Simulation summary

Within hybrid DFT (HSE06), Li2SiSe3 (Imm2, No. 44) is found to have a calculated electronic band gap of 1.81 eV.
Within DFT (r2SCAN), CaAuZn2Sn intermetallic (Fmm2, No. 42) is found to have a calculated electronic band gap of 0.00 eV.
Within hybrid DFT (HSE06), zirconium niobium titanium nitride (ZrNbTiN3) (P6322, No. 182) is found to have a calculated electronic band gap of 0.00 eV.
NaLuS2 (R-3m) (-1.5% biaxial strain in the (0001) plane) was studied in DFT-PBEsol, where its calculated electronic band gap equals 1.93 eV.
Within revM06, niobium rhodium silicide (NbRhSi) (F-43m, No. 216) is found to have a calculated electronic band gap of 2.70 eV.
Within hybrid DFT (HSE06), NbMo2Pt (P4/mmm) is found to have a calculated electronic band gap of 0.00 eV.
lutetium scandium indium fluoride (LuScInF7) (Amm2, No. 38) was studied in HISS, where its calculated electronic band gap equals 5.30 eV.
Experiment gives unstrained Ga5P4As (alloy, F-43m) a band gap of 2.2 eV (300 K). Ga5P4As (Imm2) (on the lattice of Al5P4As) was studied in DFT (LDA), where its calculated electronic band gap equals 1.32 eV.
Within r2SCAN+rVV10, AuC4N3 (Ima2, No. 46) is found to have a calculated electronic band gap of 3.50 eV.
Within hybrid DFT (HSE06), Ga2CO (R-3m) (on the lattice of Al2CO) is found to have a calculated electronic band gap of 0.67 eV.
In the lab, YVO4 (I41/amd) shows a band gap of 3.8 eV. scheelite-type yttrium orthovanadate was studied in hybrid DFT (HSE06), where its calculated electronic band gap equals 4.34 eV.
Within HSE12, SnGe4Si (P3m1) is found to have a calculated electronic band gap of 0.38 eV.
Within MS2, TiAuIn2 intermetallic (P4/mmm, No. 123) (-2.4% [001] uniaxial strain) is found to have a calculated electronic band gap of 0.00 eV.
Ga4AlN2As3 (R3m) was studied in AM05, where its calculated electronic band gap equals 0.00 eV.
InAlGa2P3As (Pm, No. 6) was studied in DFT (r2SCAN), where its calculated electronic band gap equals 1.49 eV.
potassium zinc phosphide (KZnP) (P63/mmc, No. 194) (lattice parameters set to RbZnP values) was studied in hybrid DFT (HSE06), where its calculated electronic band gap equals 1.19 eV.
ScNi2Al intermetallic (P63/mmc, No. 194) was studied in LAK, where its calculated electronic band gap equals 0.00 eV.
Within vdW-DF2, Sr2Sc2Si2PN5 (P1, No. 1) is found to have a calculated electronic band gap of 2.34 eV.
Within GLLB-SC, calcium mercury oxide (CaHgO2) (R-3m, No. 166) (+4.5% [11-20] uniaxial strain) is found to have a calculated electronic band gap of 4.38 eV.
strontium lead tin oxide (SrPbSn2O6) (R3, No. 146) (+1.6% [0001] uniaxial strain) was studied in DD-r2SCANH+SOC, where its calculated electronic band gap equals 4.45 eV.
tin cobalt germanide (SnCo3Ge2) (P6/mmm, No. 191) was studied in HSE03, where its calculated electronic band gap equals 0.00 eV.
barium strontium fluoride (Ba2SrF6) (Immm, No. 71) was studied in DFT-PBEsol, where its calculated electronic band gap equals 6.75 eV.
Within DFT (r2SCAN), RbCaSbI6 (P312, No. 149) is found to have a calculated electronic band gap of 2.83 eV.
Si4CGe3 (P3m1) was studied in r2SCAN+rVV10, where its calculated electronic band gap equals 0.00 eV.
Ba2InO3Br (P4/nmm, No. 129) (+1% biaxial strain parallel to (001)) was studied in GW (G₀W₀@HSE06), where its calculated electronic band gap equals 3.59 eV.
In experiments on unstrained GeSe2 (P21/c), the band gap is 2.74 eV (at an unstated temperature). Within DFT-PBEsol, germanium diselenide (I4/mcm, No. 140) (lattice parameters set to PbSe2 values) is found to have a calculated electronic band gap of 0.00 eV.
Within r2SCAN+SOC, hafnium zirconium molybdenum silicide (HfZrMo2Si2) (Cm, No. 8) (lattice parameters set to HfZrTa2Si2 values) is found to have a calculated electronic band gap of 0.00 eV.
Within DFT (LDA), indium gallium aluminum antimonide (InGa4AlSb6) (P3m1, No. 156) (-4.5% uniaxial deformation along [11-20], cell otherwise fixed) is found to have a calculated electronic band gap of 0.00 eV.
In4AlAs3Sb2 (Cm) was studied in optPBE-vdW, where its calculated electronic band gap equals 0.00 eV.
Within HSE12s, Ta2V3Cr intermetallic (R-3m, No. 166) (lattice parameters set to Zr2V3Cr values) is found to have a calculated electronic band gap of 0.00 eV.
Within HISS+SOC, calcium tin telluride (Ca2SnTe3) (Immm, No. 71) is found to have a calculated electronic band gap of 1.55 eV.
Within hybrid DFT (HSE06), ScPt2Pd intermetallic (P4/mmm, No. 123) is found to have a calculated electronic band gap of 0.00 eV.